Calculated properties

SSe5Ti3, atomically thin sheet, biaxially strained in plane by +0.5%
functional: PET-MAD-S 1.6 (machine-learned potential)
E_strained − E_unstrained: 0.475 meV/atom
average in-plane stress σ_2D (+ tensile, − compressive): 0.419 N/m

tetragonal ordered Cd0.5Hg0.5Te (P-4m2, no. 115), uniaxial strain ∥ [100]: +2%
functional: GGA-PBEsol
c-axis lattice parameter: 6.390 Å
ρ: 6.813 g cm⁻³
average nearest-neighbor distance: 2.819 Å
shortest Hg nearest-neighbour distance: 2.824 Å
longest Hg–neighbour distance in the first coordination sphere: 2.832 Å
⟨ε_⊥⟩: -0.708 %

S2W, atomically thin sheet
functional: r²SCAN
lowest optical phonon frequency at Γ (imaginary shown as negative): 293.9 cm⁻¹

monoclinic ordered Hf0.5Zr0.25Ti0.25O2 (Pm, no. 6), uniaxial strain ∥ [001]: -2.4%
functional: GGA-PBEsol
m_e*: 2.32 mₑ

rhombohedral Li7NbO6 (R3, no. 146), (0001) in-plane biaxial strain of +2%
functional: HSE06@PBE
calculated minimum vertical band gap: 6.005 eV

GaAl3O6 (Pm), +2.4% biaxial strain in the (001) plane, other dimensions held
functional: HSE06@PBE
calculated band gap E_g: 4.6 eV
measured: GaAl3O6 (alloy, R-3c): band gap 7.88 eV (film, XPS energy-loss onset)

monoclinic Cu3LiRu2S6 (C2/m, no. 12)
functional: GGA-PBE
ρ: 4.246 g cm⁻³
average nearest-neighbor distance: 2.230 Å
a-axis length: 6.217 Å
cell length b: 10.82 Å
c-axis lattice parameter: 7.273 Å
angle between the a and c axes of the conventional cell: 108.8 deg

tetragonal O8SiTiZr2 (I-4m2, no. 119)
functional: GGA-PBE
ε(0): 19

Al2InGa3As6 (P31m)
functional: GGA-PBEsol
calculated band gap E_g: 0.4 eV

orthorhombic ordered Mg0.5Cd0.5Se0.25Te0.75 (Fmm2, no. 42), (001) in-plane biaxial strain of +0.8%
functional: GGA-PBEsol
longest Te–neighbour distance in the first coordination sphere: 2.822 Å
ε_zz (z normal to the (001) plane): -1.151 %

hexagonal OZn (P63/mmc, no. 194)
functional: GGA-PBEsol
remark: doubtful: it includes the strain energy of another functional's geometry
E − E_WZ: 273.5 meV/atom

Al2PN (P-4m2)
functional: GGA-PBEsol
G_H: 57.73 GPa
modulus of elasticity (Hill average): 149.1 GPa
elastic stiffness c11: 191.4 GPa
elastic stiffness c12: 70.31 GPa
elastic stiffness c13: 97.34 GPa
elastic stiffness c33: 157.0 GPa

hexagonal LaLi3Mn2 (P6/mmm, no. 191)
functional: GGA-PBEsol
net magnetic moment μ: 0.0 μB per atom

monoclinic ordered Zr0.5Ti0.5O2 (P2/c, no. 13), under biaxial strain of +2.4% in the (001) plane, other dimensions fixed
functional: rigid-ion Morse (force field)
E_strained − E_unstrained: 22.99 meV/atom
average in-plane stress (tensile positive): 11.04 GPa

GeBi2Te4, sheet, -1.6% biaxial strain in its plane
functional: GGA-PBEsol
remark: doubtful
electron affinity: 4.5 eV

orthorhombic GePbSiSn (Pmm2, no. 25)
functional: GGA-PBEsol
average DOS within approximately ±0.4 eV of the Fermi level: 0.102 states/eV per atom

trigonal S3SeSnTi (P3m1, no. 156)
functional: r²SCAN
remark: doubtful: it includes the strain energy of another functional's geometry
formation energy from the elements: -0.9 eV atom⁻¹

hexagonal LaNi3Sn2 (P6/mmm, no. 191)
functional: GGA-PBE
cell volume per atom: 19 A^3/atom

LuBa2Cu3O6 (P4/mmm), -2.4% biaxial strain in the (001) plane
functional: r²SCAN
remark: doubtful: the average over energy may be far from the value at the Fermi level itself, and can even change the other way
average DOS within approximately ±0.4 eV of the Fermi level: 0.221 states/eV per atom

monoclinic BOs2Sb (P21, no. 4)
functional: r²SCAN
average DOS within approximately ±0.2 eV of the Fermi level: 0.671 states/eV per atom

CdO6Pb5, atomically thin sheet, +1% in-plane uniaxial strain perpendicular to the shortest lattice vector
functional: revPBE
calculated band gap E_g: 2.4 eV

Ge2CO2 (I-4m2), +0.5% biaxial strain in the (001) plane
functional: DFT-LDA
cell volume per atom: 11 A^3/atom

tetragonal GdLiOS (P4/nmm, no. 129), (001) in-plane biaxial strain of +1%
functional: GGA-PBE
cell volume per atom: 16 A^3/atom

hexagonal NTa (P63/mmc, no. 194)
functional: PET-OMat-S (machine-learned potential)
cell volume per atom: 11 A^3/atom
measured: volume 9.89 Å³/atom (diffraction)